Simulation summary

According to r2SCAN, orthorhombic Cu1 O1 Ti3 [#63] has a bulk elastic modulus of 172 GPa.
At the r2SCAN+U level, CoCN2 [P63/mmc] shows a density ρ of 3.92 g/cm3.
Experimentally, Al1 C3 Cl5 N1 S2 (P-1) has a volume of 22.63 Å³/atom (293 K, diffraction). At the r2SCAN+rVV10 level, triclinic Al1 C3 Cl5 N1 S2 [#2] shows an average volume per atom of 21.6 A^3/atom.
According to r2SCAN, cubic Ca1 Pd2 Sc1(110) [#225] has a surface energy γ of 0.87 J/m^2.
At the r2SCAN+D4 level, monoclinic As1 Sb3 Te6 [#11] shows an energy of exfoliation of 26.8 meV/Å².
At the r2SCAN+rVV10 level, orthorhombic Cd1 Mg1 Se2 [#33] shows a heat of formation of -1.09 eV per atom.
According to HSE06, hexagonal N2 Pb1 Sc3 [#194] has a calculated band gap Eg of 0.00 eV.
According to r2SCAN, CsCl-type RuGa has a modulus of elasticity in shear of 102 GPa and a tensile modulus of 265 GPa.